Simulation summary

Compound  Space group  Case  Theory  Remark  Result  measured
ordered KTa0.5Nb0.5O3  P4mm  -  PBE0@PBE  -  computed band-gap energy 4.2 eV  KTa0.5Nb0.5O3 (alloy): band gap 3.6 eV
BaPbGe2O6  P4/mmm  -  MACE-MPA-0 (machine-learned potential)  -  average volume per atom 12 Å³/atom  -
Mg2CdSbCl3  P4/mmm  -  PET-OMAD-S (machine-learned potential)  -  bulk modulus B0 49 GPa  -
AuAlOSe  P4/nmm  -  MACE-MPA-0 (machine-learned potential)  -  lowest zone-center optical phonon frequency (negative if imaginary) 21.85 cm-1  -
GdLaRu4Si4  Cmmm  (010) in-plane biaxial strain of -0.5%  MACE-MPA-0 (machine-learned potential)  -  average volume per atom 17 Å³/atom  -
ordered Hf0.25Zr0.5Ti0.25O2  I-42m  uniaxially strained by +1.5% along [100]  SevenNet-l3i5+D3(BJ) (machine-learned potential)  -  average volume per atom 11 Å³/atom  -
Cu5CoSn2  Pmm2  pressure: 10 GPa  DFT-PBE  -  average volume per atom 13 Å³/atom  -
Pb3SnRu2O9  P4/mmm  +2% equibiaxial strain in (100), other strain components zero  DFT-PBEsol  -  net magnetization 0.3 μB/atom  -
ordered In0.5Ga1.5O3  R3  uniaxially strained by +1.2% along [0001]  GFN1-xTB (tight binding)  -  uniaxial tensile stress (negative in compression) 1.724 GPa  -
ordered Sn0.25Si0.75O2  R3m  -  HSE06@PBE  -  computed band-gap energy 5.2 eV  -
alpha-cristobalite SiO2  -  uniaxially strained by -1% along [001]  Tersoff (force field)  -  average volume per atom 15 Å³/atom  unstrained SiO2 (P41212): volume 14.27 Å³/atom (296 K, diffraction)
ordered Cd0.25Mg0.75S  Amm2  -  PW91  -  average volume per atom 25 Å³/atom  -
ZrNb2N3  P-3m1  pressure: 4 GPa  PET-MAD-S 1.6 (machine-learned potential)  -  average volume per atom 11 Å³/atom  -
LiPSe2  Cm  -  DFT-PBE  -  average volume per atom 21 Å³/atom  -
Sr2ZrTiO6  P4/mmm  -  DFT (r2SCAN)  -  computed minimum direct energy gap 2.635 eV  -
rock-salt GaN  Fm-3m  -  DFT (LDA)  -  total energy per atom referenced to the wurtzite (B4) structure 439.1 meV per atom  -
CuAuO2  R-3m  pressure: 2 GPa  DFT (r2SCAN)  -  net magnetization 0.4 μB/atom  -
beta-Ge3N4  -  -  PBE+D3(BJ)  -  average volume per atom 13 Å³/atom  -
Ge2Sn2S3Te  Pmmm  -  DFT-PBE  -  heat of formation -0.2 eV atom⁻¹  -
MgCd2HgTe4  Pm  -0.75% uniaxial strain along [010]  DFT-PBEsol  -  me* 0.06 mₑ  -
ordered Hf0.5Ti0.5O3  -  nanosheet  DFT-PBEsol  doubtful  electron affinity χ 6.0 eV  -
ordered Sn0.5Ge0.5Se2  P2_1/c  +1.6% strain along the [010] axis, no transverse cell relaxation  DFT-PBEsol  doubtful  electronic density of states near the Fermi level (within about 0.4 eV) 0.219 states/eV per atom  -
Sc3BSn  Pm-3m  uniaxially strained by -2% along [111]  PET-OMat-S (machine-learned potential)  -  lowest zone-center optical phonon frequency (negative if imaginary) 127.0 cm-1  -
Hf3Ni3Sb4  I-43d  -  DFT-PBE  -  largest local spin magnetic moment μ_spin 0.000 μB  -
orthorhombic MgSiN2  Pna2_1  -  HSE06+D4  -  computed minimum direct energy gap 5.944 eV  MgSiN2 (Pna21): smallest direct gap 6.35 eV (film, optical transmittance)
cuprite (Cu2O)  -  (001) in-plane biaxial strain of +0.8%  rigid-ion Morse (force field)  without LO-TO splitting  highest optical phonon frequency at Γ 714 cm-1  unstrained Cu2O (cuprite, Pn-3m): highest zone-centre phonon 605 cm⁻¹ (single crystal, infrared reflectance with Kramers-Kronig transformation)
InAuSe  Cmme  -  DFT-PBE  doubtful  c-axis lattice parameter 6.307 angstrom  -
NbS2  -  nanosheet  DFT-PBEsol  -  mean 2D Young's modulus 91.44 N/m  -
YScInN3  P3m1  (0001) in-plane biaxial strain of -3%  DFT-PBE  -  average volume per atom 12 Å³/atom  -
ordered ZnS0.75Se0.25  P3m1  -  DFT (r2SCAN)  -  bulk modulus B0 74 GPa  -
Cd5S2SeTe2  R3m  -  DFT (r2SCAN)  -  me* 0.10 mₑ  -
perovskite BaZrS3  -  (010) in-plane biaxial strain of -3%  DFT-PBE  -  mh* (harmonic average over directions) 0.433 mₑ  -